PBE+D3 gives A15 Cr3Ga (Pm-3n) an average volume per atom of 12 Å³/atom. Experimentally, it has a volume of 12.58 Å³/atom (diffraction). revPBE+D3 predicts that GaTi2 (P63/mmc) has an average volume per atom of 15 Å³/atom. When it is measured, the volume is 16.15 Å³/atom (diffraction). optB88-vdW predicts that cubic Laves phase Fe2Zr has a compression modulus of 159 GPa. Measurements on it find a bulk modulus of 148.2 GPa (C15, 0.9% porosity, ultrasonic velocities). GGA-PBEsol gives CoS2 (Pa-3) an a-axis lattice constant of 5.403 Å. Experiment gives it a = 5.52 Å (pyrite type).